Q: What does LDA give for an isolated sheet of zirconium tin selenide Zr4SnSe10?
A: The E_vac − E_VBM is 5.98 eV.

Task: estimate the TM result for an isolated sheet of Sn2TeS6 (P-31m, no. 162) (4-layer-thick film).
Answer: E_vac − E_VBM 5.94 eV

Q: What does r²SCAN give for the (010) face of ordered Cd0.5Zn0.5S (Pmc21, no. 26) (20.6 Å thin film)?
A: The E_vac − E_VBM is 6.09 eV.

Task: estimate the HISS result for a (001)-cut slab of lead oxide Pb2O3 (thickness of about 9 Å, with substitution of the outermost Pb by Si).
Answer: E_vac − E_VBM 6.27 eV

Q: What does GGA-PBEsol give for the (110) surface of MgAgP (F-43m) (8.6 Å film)?
A: The E_vac − E_VBM is 4.00 eV.

Task: estimate the HSE06+D3(BJ) result for an isolated sheet of ZrSnSSe3 (Pmn21, no. 31) (2-layer-thick film) (remark: doubtful: this k-mesh is coarse for a metal).
Answer: E_vac − E_VBM 6.43 eV

Q: What does r²SCAN give for the (100) surface of Ca2HfO4 (Pbam) (8.5 Å film)?
A: The E_vac − E_VBM is 5.82 eV.

Task: estimate the r²SCAN result for the (001) face of BaAu2SiSe4 (I222, no. 23) (8.2 Å thin film).
Answer: E_vac − E_VBM 5.53 eV

Task: estimate the HSE result for a (100)-cut slab of rubidium nickel hydride Rb2NiH4 (~9 Å thick, indexed on the ordered crystal's axes, outermost H replaced by F).
Answer: E_vac − E_VBM 5.34 eV

Task: estimate the HISS+SOC result for an isolated sheet of Te2Se (P63mc, no. 186) (2-layer-thick film) (remark: doubtful).
Answer: E_vac − E_VBM 6.10 eV

Q: What does HSE give for an isolated sheet of gallium aluminum selenide GaAlSe3?
A: The E_vac − E_VBM is 6.95 eV.

Q: What does HSE give for the (11-20) face of ordered In0.2Ga0.8As0.4Sb0.6 (R3m, no. 160) (8.5 Å thin film)?
A: The E_vac − E_VBM is 5.08 eV.

Q: What does r²SCAN give for the (100) face of InGa2As2Sb (I-4m2, no. 119) (4.2 Å thin film)?
A: The E_vac − E_VBM is 5.07 eV.

Task: estimate the HISS result for the (11-20) face of rubidium magnesium chromium bromide RbMgCrBr6 (P312, no. 149) (13.3 Å thin film).
Answer: E_vac − E_VBM 7.98 eV

Experiment gives SrZn2P2 (P-3m1) an ionisation energy of 5 eV (powder, photoelectron yield spectroscopy).
Task: estimate the r²SCAN result for the (11-20) face of strontium zinc phosphide SrZn2P2 (P-3m1, no. 164) (8.1 Å thin film).
Answer: E_vac − E_VBM 4.00 eV

Q: What does GGA-PBEsol give for an isolated sheet of PbFAt?
A: The E_vac − E_VBM is 5.87 eV.

Task: estimate the GGA-PBEsol result for the (11-20) surface of SnGeSeTe (R3m) (4.2 Å film).
Answer: E_vac − E_VBM 4.68 eV

Task: estimate the HSE result for the (100) face of gold thallium sulfide AuTlS2 (P4/mbm, no. 127) (3.7 Å thin film).
Answer: E_vac − E_VBM 5.57 eV

Q: What does HSEsol give for an isolated sheet of Hf3S3Se2Te?
A: The E_vac − E_VBM is 5.52 eV.

Task: estimate the HSE12 result for the (11-20) face of europium aluminum germanide EuAl2Ge2 (P-3m1, no. 164) (4.2 Å thin film).
Answer: E_vac − E_VBM 4.39 eV

Task: estimate the BLYP result for a neutral vacancy on the silicon sublattice (next to 4 Si) in a sheet of Si2Se (supercell size: 24 atoms) (remark: doubtful).
Answer: E_vac − E_VBM 4.81 eV

Q: What does LDA give for the (11-20) face of ordered Al0.5Ga0.5N (P3m1, no. 156) (6.3 Å thin film)?
A: The E_vac − E_VBM is 6.13 eV.

Task: estimate the vdW-DF3-opt1 result for a sheet of TaMoReS6.
Answer: E_vac − E_VBM 5.77 eV

Q: What does GGA-PBEsol give for the (001) surface of BaSnS3 (Pnma) (7.3 Å film)?
A: The E_vac − E_VBM is 4.67 eV.

Q: What does TASK give for a (010)-cut slab of Fr-Na-Bi compound FrNa2Bi (around 8 Å in thickness, indices relative to the ordered structure's axes)?
A: The E_vac − E_VBM is 2.31 eV.

In experiments on ZnTe (F-43m), the ionisation energy is 5.79 eV.
Q: What does LDA give for the (10-10) face of zinc telluride ZnTe (P63mc, no. 186) (3.7 Å thin film)?
A: The E_vac − E_VBM is 5.65 eV.

Q: What does r2SCAN+D3(BJ) give for the (110) face of La-Au-Sn compound LaAuSn (F-43m, no. 216) (4.9 Å thin film)?
A: The E_vac − E_VBM is 3.29 eV.

Task: estimate the LDA result for an isolated sheet of ordered HfS1.6Se0.4 (C2/m, no. 12) (1L).
Answer: E_vac − E_VBM 6.27 eV

Q: What does LDA give for the (11-20) surface of InAl3As3Sb (P3m1) (10.4 Å film)?
A: The E_vac − E_VBM is 5.11 eV.

Q: What does vdW-DF3-opt2 give for an isolated sheet of PtTeSe4?
A: The E_vac − E_VBM is 5.29 eV.

Task: estimate the HSE12+SOC result for the (11-20) face of cesium mercury bismuth fluoride CsHgBiF6 (P312, no. 149) (12.5 Å thin film).
Answer: E_vac − E_VBM 7.82 eV

Q: What does GAM give for the (110) face of magnesium cadmium telluride MgCd2Te3 (Cmc21, no. 36) (13.5 Å thin film)?
A: The E_vac − E_VBM is 5.40 eV.